TiAl3-type Pt3V, (100) in-plane biaxial strain of +3% | LDA+SOC | net spin moment 0.10 μB per atom; vs measured: unstrained Pt3V (I4/mmm): saturation moment per atom = 0.025 μB (4.2 K, high-field magnetization to 150 kOe)
rhombohedral Fe2ILiO6 [No. 146], using the LiNi2IO6 cell parameters | DFT (PBEsol) | net spin moment 0.00 μB per atom
tetragonal AlC2Co4Fe2Ga [No. 139] | DFT-LDA | net spin moment 0.16 μB per atom
hexagonal CrRh3 [No. 194] | DFT (PBEsol) | net spin moment 0.10 μB per atom